First-principles data

Crystal; Symmetry; Case; Theory; Remark; Result; measured
TiNiRu5; P4/mmm; -; WC; -; density of states within about 0.2 eV of the Fermi energy 1.274 states/eV per atom; -
ordered ZnS0.375Se0.125Te0.5; P3m1; -; Stillinger-Weber (force field); -; "c44 28.14 GPa; VRH Poisson's ratio 0.327; longitudinal sound speed in the polycrystalline material 5.209 km/s; aggregate shear-wave velocity VS 2.642 km/s; Debye temperature from elastic wave velocities 303.2 K"; -
Zr2TaNbGe2; Immm; +1.5% biaxial strain in the (001) plane; DFT-PBEsol; without LO-TO splitting; ω_max(Γ) 259 cm-1; -
Ba2CaTe3; P-3m1; -; N12; without LO-TO splitting; ω_max(Γ) 178 cm-1; -
CuAl; Pm-3m; +0.8% (001) biaxial strain; rSCAN; doubtful: the k-mesh, or the interpolation on it, may be too coarse; cell volume per atom 12.8 Å³ per atom; unstrained CuAl (C2/m): volume = 14.03 Å³/atom (diffraction)
CdSn2Se2Te; P3m1; -; hybrid DFT (HSE06); -; density of states within about 0.2 eV of the Fermi energy 0.011 states/eV per atom; -
ordered NaGaS1.5Se0.5; R3m; keeping the In2Ga2S3Se lattice; HISS; -; calculated E_gap 0.00 eV; -
HgGa4Bi4Se; R3m; -; HSEsol+SOC; doubtful: so small a gap may close between the k-points; calculated E_gap 0.02 eV; -
KNaYScTe4; P2/m; -; hybrid DFT (HSE06); -; "maximum zone-centre phonon frequency ω_max of the modelled cell 222.7 cm-1; alloy formation enthalpy from the P2/m parent compounds K2YScTe4 and Na2YScTe4 21.74 meV/atom"; -
MgBe4S2Se3; Imm2; -; r2SCAN+D4; -; average electron effective mass 0.41 mₑ; -
ordered Ta0.5Nb0.5C; P-6m2; -; DFT (r2SCAN); -; minimum optical phonon frequency ω_min at the Γ point (imaginary modes negative) 204.2 cm-1; -
BaMgOPo; P6_3mc; +3% (0001) biaxial strain, out-of-plane dimension fixed; DFT (LDA); -; calculated E_gap 1.76 eV; -
MnCo5Pd2; I4/mmm; -; DFT (r2SCAN); -; minimum optical phonon frequency ω_min at the Γ point (imaginary modes negative) 87.58 cm-1; -
W2CuNi; Pmm2; -; hybrid DFT (HSE06); doubtful: differences from other cells or methods may come from unequal k-meshes, smearings or other settings; minimum optical phonon frequency ω_min at the Γ point (imaginary modes negative) -48.73 cm-1; -
HfSnSSe3; P3m1; at 4 GPa; optB88-vdW; doubtful: the gap is so narrow that the bands may be crossed or inverted; calculated E_gap 0.14 eV; -
MnP-type nickel monosilicide; -; +3% (001) biaxial strain; DFT-PBEsol; -; "density of states within about 0.2 eV of the Fermi energy 0.234 states/eV per atom; energy relative to the unstrained structure 18.84 meV/atom; mean biaxial stress (tension positive) 8.223 GPa"; -
Ruddlesden-Popper Ba2SnO4; I4/mmm; -1.6% biaxial strain in the (001) plane; DFT-PBEsol; -; total (electronic + ionic) dielectric constant 18.3; -
NiMoO3; R-3; -2% biaxial strain in the (0001) plane; DFT (r2SCAN); -; magnetization M 0.20 μB per atom; -
PbHfO3; C2/m; -; r2SCAN+rVV10; -; cell volume per atom 15.0 Å³ per atom; PbHfO3 (Pbam): volume = 14.12 Å³/atom (diffraction)
MoCdInF6; P312; -; vdW-DF-cx; -; E_f -2.15 eV atom⁻¹; -
SiGe2P4; Fd-3m; -; hybrid DFT (HSE06); -; cell volume per atom 18.3 Å³ per atom; -
W2Ta2C3; C2/m; -; PET-OMat-S (machine-learned potential); -; minimum optical phonon frequency ω_min at the Γ point (imaginary modes negative) 116.5 cm-1; -
Ba2LaZrO6; C2/m; -0.8% uniaxial strain along [010]; MACE-MPA-0 (machine-learned potential); -; minimum optical phonon frequency ω_min at the Γ point (imaginary modes negative) 47.42 cm-1; -
TiTaNb2; Fm-3m; keeping the TiTaMo2 lattice; DFT (LDA); -; "density of states within about 0.2 eV of the Fermi energy 1.596 states/eV per atom; average electron speed at the Fermi level 4.647 10⁵ m/s"; -